UAs in Pm-3m; PBEsol+SOC; N(E) within ~0.2 eV of EF 2.491 states/eV per atom; largest atomic spin magnetic moment 2.126 μ_B; largest magnitude of the atomic orbital moment μL 1.777 μ_B; vs observed: UAs (NaCl type, Fm-3m): ordered moment 2.2 μB (for U, type IA phase, below 63 K)
Zr2TiPt4Si4 in Immm, orthorhombic, uniaxially strained by +2.4% along [010]; GGA-PBEsol; N(E) within ~0.4 eV of EF 0.414 states/eV per atom; E(ε) − E(0) 6.346 meV atom⁻¹; uniaxial stress (tension positive) 5.345 GPa
CS2 in P42/mnm, at 2 GPa; HSE06+D3; average electron effective mass 0.88 mₑ
Ga3PAsSb in P3m1, P3m1 order with 25% unlike pairs; r²SCAN; energy measured from that of the P3m1 ordering with an unlike-pair fraction of 33% -0.065 meV atom⁻¹
Mg3Zn3S4Se2 in P3m1, trigonal, uniaxially strained by +2% along [1-100]; HSE; computed band gap 2.99 eV
La2Pd2Cd in P4/mbm, tetragonal; GGA-PBEsol; mean atomic volume 23.7 Å^3/atom
zirconium germanate (ZrGeO4) in Cmmm, orthorhombic; LDA; Hill-averaged shear modulus GH 114.5 GPa; polycrystalline Young's modulus (Hill) 296.1 GPa; ν_VRH 0.294; longitudinal wave speed cL in a polycrystal 8.198 km s⁻¹; vt (polycrystal) 4.430 km s⁻¹
Cd3MgS2Se2 in Cmmm, orthorhombic, uniaxially strained by +1% along [010]; r²SCAN; lattice constant a 7.825 Å; b 11.14 Å; lattice constant c 3.902 Å; ρ 5.701 g cm⁻³; mean nearest-neighbor separation 2.740 Å; shortest Mg–neighbor distance in the first coordination shell 2.695 Å
ZnAl2SnN4 in Pm, monoclinic, Pm-ordered, unlike-pair fraction 62%; evGW@r2SCAN; computed band gap 2.16 eV
Hg3Zn3Se5Te in P3m1, trigonal; r²SCAN; ρ 6.750 g cm⁻³; mean nearest-neighbor separation 2.539 Å; lattice constant a 4.228 Å; lattice constant c 20.99 Å; average of the 4 shortest interatomic distances from the Hg site 2.669 Å
alpha-molybdenum diboride, -3% biaxial strain parallel to (11-20); r²SCAN; computed band gap 0.00 eV; vs observed: unstrained MoB2 (hexagonal, P6/mmm): band gap 0 eV (metallic, no gap)
In3AlNAs3 in P3m1, on the lattice of Ga3AlNAs3; LDA; N(E) within ~0.2 eV of EF 0.086 states/eV per atom
SrCaNb2O6 in Pmn21, orthorhombic; WC; N(E) within ~0.4 eV of EF 0.296 states/eV per atom
Ta3CrW2C3 in P3m1, trigonal, lattice fixed to that of Ta3NbW2C3; WC; N(E) within ~0.2 eV of EF 0.435 states/eV per atom
FeGe2 in I4/mcm, -0.75% uniaxial strain along [001]; r²SCAN; computed band gap 0.00 eV; vs observed: unstrained FeGe2 (I4/mcm): band gap 0 eV (metallic, no gap)
Sr2ZrPd3Sb4 in P-4m2, tetragonal; MACE-MPA-0 (machine-learned potential); mean atomic volume 24.8 Å^3/atom
gadolinium dicarbide (GdC2) in C2/c, monoclinic; GGA-PBEsol; bulk modulus 100 GPa
ordered Ga0.4Al0.6P in Cm, monoclinic; HSE; lowest photon energy hν with α ≥ 10 μm⁻¹ 3.839 eV; reflectance at 589 nm 24.99 %; optical constant n at 589 nm 2.999; Im(ñ) at 589 nm 0.000; optical constant n at 193 nm 2.272; Im(ñ) at 193 nm 3.083
AgLi2InF6 in R3, rhombohedral; AM05; computed band gap 1.82 eV
NiAuCo3In in P-6m2, hexagonal; LDA; total magnetic moment per atom 0.77 μB/atom
KCdCO3H in P-6m2, hexagonal; GGA-PBEsol (remark: doubtful); hole effective mass mh* harmonically averaged over directions 3.939 mₑ
RbInS2 in R-3m, rhombohedral; PET-OMat-S (machine-learned potential); Hill-averaged shear modulus GH 20.00 GPa; polycrystalline Young's modulus (Hill) 51.82 GPa; C11 68.76 GPa; C12 35.06 GPa; C13 24.20 GPa; C33 76.37 GPa
ilmenite-type MgGeO3 in R-3, -0.5% uniaxial strain along [1-100]; r²SCAN (remark: doubtful); hole effective mass mh* harmonically averaged over directions 1.800 mₑ
InGa3S4 in R3m, at 8 GPa; r2SCAN+D3(BJ); lattice constant a 3.524 Å; lattice constant c 43.87 Å; ρ 4.776 g cm⁻³; mean nearest-neighbor separation 2.327 Å; shortest Ga–neighbor distance in the first coordination shell 2.290 Å; longest Ga bond length in the first coordination shell 2.539 Å